Computed values

formula	space group	case	measured	theory	volume [Å³ per atom]
Ru2RhNiAl4	Pmm2	under uniaxial strain of -2% in the [100] direction	-	vdW-DF2	13.8
HfZr3Pd8	Immm	-	-	r²SCAN	17.1
InScAl3N5	R3m	under uniaxial strain of +2.4% in the [0001] direction	-	AM05	12.4
Sr2GeI6	R-3m	-	-	r2SCAN+D3(BJ)	42.2
CsSnGaF6	P1	under uniaxial strain of -3.6% in the [001] direction	-	CAM-B3LYP	18.5
KLaTi2O6	C2/m	under uniaxial strain of -1% in the [010] direction	-	r²SCAN	16.8
VGaF6	R-3	-	-	HSE12s	12.7
Be3CdTe4	P-43m	-	-	SCAN0	25.1
Sc2GaC	R3m	-	-	LDA	16.2
ScCu2Au2Sn	Imm2	-	-	PBEsol	16.8
Rb2PdS2	Immm	under uniaxial strain of +0.5% in the [100] direction	-	r²SCAN	26.6
Ga3AlAsP3	Pmm2	-	-	PBEsol	20.8
Ni3Si	Pm-3m	-	-	GFN1-xTB (tight binding)	12.7
Sn2Si3Ge3	Pm	-	-	PBEsol	24.3
Au2SiBi2	P21/m	-	-	PBEsol	24.1
NiSe2	P-3m1	-	NiSe2 (Pa-3): volume = 17.65 Å³/atom (diffraction)	r2SCAN+rVV10	18.0
WRuAl2	I4/mmm	-	-	PBEsol	14.4
Hf3Rh6Zn2Ga	Immm	-	-	HSE12	15.1
fcc Pd	-	-	volume = 14.71 Å³/atom (diffraction)	MACE-MPA-0 (machine-learned potential)	15.5
CdBe7S5Se3	P3m1	-	-	SevenNet-0 (machine-learned potential)	16.7
Ir3Rh	Pm-3m	-	-	LDA	13.8
Li2LaAgI6	P-3m1	-	-	HSE06	53.3
PtPdSi4	P4/mmm	-	-	PBEsol	15.9
BaSeI	Immm	-	-	PET-MAD-S 1.6 (machine-learned potential)	41.6